When MgCd3Zn4O8 [P3m1] is calculated with GGA-PBE, the length of lattice vector a is 3.397 Å and the c is 22.43 Å.
We ran GGA-PBE on MoSi2C3 [P3m1] and found that its length of lattice vector a is 3.108 Å and its c is 8.096 Å.
We ran r²SCAN on a Ge_{Al} center in NaAlSi [P4/nmm] (1/8 substitution) and found that its length of lattice vector a is 4.130 Å, its c is 7.271 Å, its average distance from the dopant site to its 4 nearest neighbors is 2.563 Å and its change in cell volume per atom is 0.708 %.
When CdAs [Pbca] is calculated with GGA-PBE, the length of lattice vector a is 6.098 Å, the unit cell dimension b is 7.919 Å, the c is 8.160 Å, the ρ is 6.316 g/cm3, the nearest-neighbor distance averaged over all atoms is 2.576 Å and the shortest interatomic distance is 2.479 Å. Experimentally, it has a = 5.993, b = 7.819, c = 8.011 Å (powder, X-ray diffraction, on the paper's own axes) and a density of 6.63 g/cm³ (orthorhombic).